RbPt2S3 (rubidium platinum sulfide) (R-3m); DFT (r2SCAN); bulk modulus B_0: 36 GPa
Ca4CeN4 (calcium cerium nitride) (C2/m); DFT (r2SCAN); heat of formation: -1.17 eV atom⁻¹
Ra3MoN4 (radium molybdenum nitride) (Pbca); DFT (r2SCAN); elongation of the Wulff shape: 1.09; equilibrium morphology flatness: 1.17; average surface energy of the equilibrium crystal shape: 0.57 J m-2; formation energy at a particle size of 5 nm: -0.809 eV atom⁻¹
Sc2Zr2N3 (scandium zirconium nitride) (C2/m), (31-1) surface; DFT (r2SCAN) (remark: on (31−1), O next to Zr, H to Sc and Zr); E_a(H2O* dissociation, r2SCAN): 0.23 eV; E_TS(H2O dissociation, r²SCAN): -0.518 eV
Zr-Au compound Zr4Au3 (I4/mmm); DFT (r2SCAN); modulus of rigidity (G): 53 GPa; E: 141 GPa
Hf15SnO32 (hafnium tin oxide) (Im-3m); DFT (r2SCAN); heat of formation: -3.65 eV atom⁻¹
C4 Hf8 N1 (R-3m), interstitial He (He_i); DFT (r2SCAN); binding energy (BE) of one additional He atom: -2.49 eV; lattice volume expansion due to a single helium interstitial: 5.1 Å³; change in total cell magnetisation on addition of one helium atom: 0.00 μB
V-W compound V3W5 (P4/mmm); DFT (r2SCAN); atomic volume: 14.8 Å3/atom
Zr-Ti-Zn compound Zr3TiZn4 (P4/mmm); DFT (r2SCAN); atomic volume: 17.6 Å3/atom
Mg4Mo3O12 (magnesium molybdenum oxide) (Pnma); r2SCAN+U; maximum local moment m_max: 0.46 μB; volume magnetization μ_0M: 0.00 T; min(E_non-FM) − E_FM: -2 meV per magnetic atom
Zr3TiPb2N2 (zirconium titanium lead nitride) (P3m1); DFT (r2SCAN); heat of formation: -1.08 eV atom⁻¹
Cu2GaAlO4 (copper gallium aluminum oxide) (P-3m1); r2SCAN+rVV10; calculated band gap: 1.73 eV [expt.: CuAl0.5Ga0.5O2 (alloy, R-3m): band gap = 2.84 eV (optical absorption)]
Ni7SnB16O32 (C2); r2SCAN+U; total magnetic moment per atom: 0.04 Bohr magnetons per atom
BaZnO2 (barium zinc oxide) (Cmcm), (010) surface; DFT (r2SCAN) (remark: with the H2O split); E_ad for H2O adsorption: -1.63 eV
CuCdAlTe3 (copper cadmium aluminum telluride) (C2221); QSGW with the vertex; vertex-corrected QSGW band gap: 2.11 eV; vertex-corrected QSGW direct band gap: 2.11 eV
Ba12V4O19 (P4/m); DFT (r2SCAN); ρ: 5.70 g/cc; energy relative to competing phases: 16 meV atom⁻¹; cohesive energy: 5.65 eV atom⁻¹; Fermi-level density of states: 0.28 per eV per atom